{"formula": "C12H14Cl2N2O8", "sg": "P-1", "xc": "GW (G₀W₀@r2SCAN)", "theoretical energy gap [eV]": 6.2}
{"formula": "NbSb", "sg": "P2_13", "xc": "optB88-vdW", "theoretical energy gap [eV]": 0.0}
{"formula": "Cu3AgPd5", "sg": "I-4m2", "xc": "PBEsol", "theoretical energy gap [eV]": 0.0}
{"formula": "NbAlSr2O6", "sg": "Fm-3m", "case": "+3% biaxial strain in the (001) plane", "xc": "r2SCAN", "theoretical energy gap [eV]": 3.3}
{"formula": "MgY2", "sg": "I4/mmm", "case": "+1.5% biaxial strain in the (100) plane", "xc": "r2SCAN+SOC", "theoretical energy gap [eV]": 0.0}
{"formula": "Ga3In2N5", "sg": "Cm", "xc": "vdW-DF2", "remark": "doubtful: the gap is so narrow that the bands may be crossed or inverted", "theoretical energy gap [eV]": 0.1, "measured": "Ga3In2N5 (alloy, P63mc): band gap 2.05 eV (film, optical transmission)"}
{"formula": "Zn5RuSc", "sg": "P4/mmm", "case": "on the lattice of ScRuAl5", "xc": "rMS-RPBEl", "theoretical energy gap [eV]": 0.0}
{"formula": "In3Sc4N7", "sg": "I4/mmm", "case": "I4/mmm order with 57% unlike pairs", "xc": "HSE06", "theoretical energy gap [eV]": 1.4}
{"formula": "NbZr5C5", "sg": "C2/m", "case": "-0.75% uniaxial strain along [001]", "xc": "HSE06", "theoretical energy gap [eV]": 0.0}
{"formula": "SiS2", "sg": "P4_2/nmc", "xc": "rVV10", "theoretical energy gap [eV]": 1.6}
{"formula": "Tb3TlRb2S6", "sg": "C2/m", "xc": "HISS", "theoretical energy gap [eV]": 3.1}
{"formula": "NbGe2", "sg": "I4/mmm", "case": "+1.5% biaxial strain in the (001) plane, other dimensions held", "xc": "HSE06", "theoretical energy gap [eV]": 0.0, "measured": "unstrained NbGe2 (P6222): band gap 0 eV (a metal, no gap)"}
{"formula": "Ta3Ca4NaO12", "sg": "Im-3m", "xc": "r2SCAN+rVV10", "theoretical energy gap [eV]": 3.5}
{"formula": "Sn2VSe6", "sg": "P-31m", "xc": "LDA", "remark": "not the ground state; doubtful", "theoretical energy gap [eV]": 0.0}
{"formula": "NiGe", "sg": "P2_13", "case": "-1% uniaxial strain along [111]", "xc": "PBEsol", "theoretical energy gap [eV]": 0.0}
{"formula": "Al2Ga3InAs2Sb4", "sg": "P1", "xc": "HSE12", "theoretical energy gap [eV]": 1.2}
{"formula": "CdRb2GeSe4", "sg": "I-4", "case": "I-4 order with 100% unlike pairs", "xc": "optB88-vdW", "theoretical energy gap [eV]": 1.5}
{"formula": "chalcopyrite MgSiAs2", "sg": "I-42d", "xc": "SCAN", "theoretical energy gap [eV]": 1.5, "measured": "band gap 1.83 eV"}
{"formula": "PtTe2", "sg": "P63mc", "xc": "SCAN", "theoretical energy gap [eV]": 0.0, "measured": "PtTe2 (layered 1T, P-3m1): band gap 0.5 eV (monolayer, scanning tunneling spectroscopy)"}
{"formula": "SnPb4Se2Te3", "sg": "R3m", "xc": "PBEsol", "theoretical energy gap [eV]": 0.2}
{"formula": "CsRbK2Sr4Bi4", "sg": "I4mm", "case": "+0.8% biaxial strain in the (001) plane", "xc": "GLLB-SC", "theoretical energy gap [eV]": 2.1}
{"formula": "Co2VTa", "sg": "P2_1/m", "case": "at 12 GPa", "xc": "r2SCAN", "theoretical energy gap [eV]": 0.0}
{"formula": "Al2ZnO4 spinel", "case": "+1.5% shear strain between [001] and [110]", "xc": "r2SCAN", "theoretical energy gap [eV]": 4.7}
{"formula": "In2AlGaP2As2", "sg": "Ima2", "xc": "B3LYP", "theoretical energy gap [eV]": 1.7}